Computed values

optB86b-vdW gives InGaAl2N4 (space group P-42m, #111) (at 7.5 GPa) a volume of 11.5 Å^3/atom. Experiment gives AlN (P63mc) a volume of 10.43 Å³/atom (diffraction). r²SCAN+D3(BJ) gives wurtzite aluminum nitride (space group P6_3mc, #186) a volume of 10.3 Å^3/atom. Measurements on TaN (P63/mmc) find a volume of 9.89 Å³/atom (diffraction). DFT (PBE) predicts that TaN (tantalum nitride) (space group P6_3/mmc, #194) has a volume of 10.9 Å^3/atom. DFT (PBE) predicts that SnSiO4 (space group C2) (at 3 GPa) has a volume of 16.3 Å^3/atom.